{"formula": "ZnTe with 10^17.4 antimony dopant atoms per cubic centimetre, synthesized at 920 °C with the anion share set to 0.65", "xc": "VASP (PBEsol with hybrid band edges)", "log10 of the holes per cm³": 17.26, "log10 of the compensating charge per cm³": 15.01, "supersaturation [eV]": -0.170}
{"formula": "B1 CTa", "experiment": "density 14.3 g/cm³ (298 K), cohesive energy 8.46 eV per atom (NaCl type)", "xc": "DFT-PBE", "density [g/cm³]": 14.30, "energy above competing phases [meV/atom]": -10, "cohesive energy [eV/atom]": 8.59, "states at Fermi level [per eV per atom]": 0.32}
{"formula": "AsPZr", "sg": "Pnma", "xc": "DFT (LDA)", "net magnetic moment [μB/atom]": 0.00}
{"formula": "Si–Si(O)(O) dimer terminated by H (left) and NH₂ (right)", "xc": "VASP (PBE, initial state)", "O 1s shift [eV]": -0.05, "Si 2p shift of the left atom [eV]": -0.04, "Si 2p shift of the right atom [eV]": 1.37}
{"formula": "NbRh3", "sg": "Pm-3m", "case": "(111) surface", "xc": "r2SCAN+rVV10", "work function [eV]": 5.06}
{"formula": "B₂C₂La(111) slab", "sg": "P4/mbm", "xc": "r2SCAN+rVV10", "surface energy [J/m2]": 1.83}
{"formula": "copper mercury iodide (Cu₂HgI₄)", "sg": "P4̄2m", "experiment": "Cu2HgI4 (I-42m): band gap 1.96 eV (film, optical measurement)", "xc": "HSE06+D3", "theoretical band gap [eV]": 1.57}
{"formula": "N₂O₈TlY(010) slab", "sg": "P2/c", "xc": "r2SCAN+rVV10", "semilocal ionisation energy [eV]": 8.46, "semilocal electron affinity [eV]": 6.49}
{"formula": "CoNi₂Ga₃ intermetallic", "sg": "P3̄m1", "xc": "DFT-r2SCAN", "volume [Å³/atom]": 12.0}
{"formula": "barium silver germanide (BaAg₂Ge₂)", "sg": "I4/mmm", "experiment": "volume 22.42 Å³/atom (diffraction)", "xc": "DFT-r2SCAN", "volume [Å³/atom]": 23.0}
{"formula": "cesium barium indium selenide (CsBaInSe₃)", "sg": "Cmcm", "xc": "r2SCAN+rVV10", "formation energy [eV/atom]": -1.50}
{"formula": "actinium protactinium oxide (AcPaO₄)", "sg": "Cmc2₁", "xc": "r2SCAN+rVV10", "formation energy [eV/atom]": -3.86}